K2Sr3Mn2(P2O7)3 (P21): theory against experiment

Volume: calculated: r2SCAN+U 14.15 Å³/atom | expt.: 14.26 Å³/atom (293 K, diffraction)